Calculated properties

Q: What does DFT-PBEsol give for Al_Sn (next to 4 Sn) in ordered Sn₀.₃Si₀.₇ (I4̄m2, #119) (with 16.7% aluminum)?
A: The N(E) within ~0.4 eV of EF is 0.144 states/eV per atom.

Q: What does DFT (LDA) give for the (112̄0) facet of As₂MoNb (P6̄m2, #187) (9.5 Å thin film) (remark: doubtful: it includes the strain energy of another functional's geometry)?
A: The surface energy per unit area is 1.5 J/m^2.

Task: estimate the DFT-PBE result for the (112̄0) facet of CoCuSn₂ (P3̄m1, #164) (8.0 Å thin film) (remark: doubtful: it includes the strain energy of another functional's geometry).
Answer: surface energy per unit area 1.1 J/m^2

Task: estimate the DFT-PBE result for Cs₃K₉Se₈Zn₂ (Cm, #8).
Answer: mixing enthalpy with respect to P63mc K₆ZnSe₄ and P63mc Cs₆ZnSe₄ 15.09 meV/atom

Q: What does DFT-PBE give for the (110) facet of Ge₂HfSi₂Ti (F222, #22) (4.4 Å thin film)?
A: The N(E) within ~0.2 eV of EF is 0.600 states/eV per atom.

Q: What does DFT-PBEsol give for FeGa₃O₆ (R3, #146)?
A: The net magnetization is 0.5 μ_B/atom.

Q: What does DFT (r2SCAN) give for Pt_V× in Pt₂Si₃V (Pmc2₁, #26) (24-atom host supercell)?
A: The N(E) within ~0.4 eV of EF is 0.267 states/eV per atom.

Task: estimate the DFT (r2SCAN) result for the (112̄0) facet of CrLiSSe (R3m, #160) (7.2 Å thin film).
Answer: net magnetization 0.8 μ_B/atom

Task: estimate the SevenNet-0 (machine-learned potential) result for ScTaMnCo (P4mm).
Answer: Voigt–Reuss–Hill shear modulus 28.92 GPa, Young's modulus (Voigt–Reuss–Hill average) 82.39 GPa, C11 237.2 GPa, C12 159.5 GPa, C13 156.7 GPa and C33 223.1 GPa

Q: What does PBE+D3(BJ) give for Bi_Se in SSeSn (P3̄m1, #164) (at a (0001) biaxial strain of -0.8% (ordered structure's axes), site fraction 1/8)?
A: The theoretical HOMO-LUMO gap is 0.000 eV.

Q: What does DFT (r2SCAN) give for Cs₂Pt₃S₂Se₂ (Fmm2, #42)?
A: The theoretical Eg is 1.7 eV.

Task: estimate the DFT (r2SCAN) result for the (001) facet of trirutile-type F₆Li₂Ti (4.5 Å thin film).
Answer: E_vac − E_CBM 3.6 eV

Q: What does DFT-PBE give for the (11-20) surface of InGaSb2 (P3m1) (4.5 Å film)?
A: The mean NN distance is 2.690 Å, the slab thickness between the outermost nuclei is 3.057 Å and the shortest interatomic distance is 2.645 Å.

Q: What does DFT-PBEsol give for the (0001) surface of 4H-Ge (P63/mmc) (6.7 Å film, hydrogen-capped)?
A: The IP is 4.6 eV.

Task: estimate the PBE+D3(BJ) result for S_Se (site 1 of 3) in Ga₂In₂Se₃Te (P3m1, #156) (1 out of 12).
Answer: energy of substitution -0.3 eV

Task: estimate the DFT-PBE result for Ag_Cu in Cu (1 out of 27).
Answer: N(E) within ~0.4 eV of EF 0.281 states/eV per atom

Task: estimate the DFT (LDA) result for the (101) facet of SeTl (I4/mcm, #140) (5.2 Å thin film) (remark: doubtful: the cells may differ in a second way, such as a distortion that only some of them made, so their differences needn't come from the stated change).
Answer: surface energy per unit area 0.3 J/m^2

Q: What does DFT-PBE give for BaO₆SnSrTi (Pmm2, #25)?
A: The cell volume per atom is 14 Å³ per atom.

Task: estimate the DFT-PBEsol result for the (010) facet of ordered Sn₀.₁₂₅Si₀.₈₇₅ (Cmm2, #35) (slab thickness 4.8 Å, H-passivated).
Answer: IP 4.7 eV

Experimentally, FePt (P4/mmm) has a volume of 13.80 Å³/atom (diffraction).
Q: What does EAM (force field) give for FePt (R3̄m, #166)?
A: The cell volume per atom is 13 Å³ per atom.

Task: estimate the DFT (r2SCAN) result for In2GaAsP2 (Cc).
Answer: average electron effective mass 0.08 m₀

Q: What does MACE-MPA-0 (machine-learned potential) give for Al₂GaO₆Ti (R3, #146)?
A: The Voigt–Reuss–Hill shear modulus is 91.36 GPa, the Young's modulus (Voigt–Reuss–Hill average) is 237.9 GPa, the C11 is 357.2 GPa, the C12 is 167.0 GPa, the C13 is 117.6 GPa and the C33 is 302.5 GPa.

Q: What does DFT-PBE give for CNTi₂ (R3̄m, #166)?
A: The N(E) within ~0.2 eV of EF is 0.325 states/eV per atom and the Fermi-surface average of vF is 6.093 10⁵ m/s.

Q: What does PBE+D3(BJ) give for Br_Te (next to 3 Sb) in InSbTe₃ (R3m, #160) (with 8.33% bromine)?
A: The unit-cell parameter a is 4.273 Å, the lattice parameter c is 29.43 Å, the mean distance between the dopant and its 3 nearest neighbours is 3.031 Å and the relative change in mean atomic volume is 0.871 %.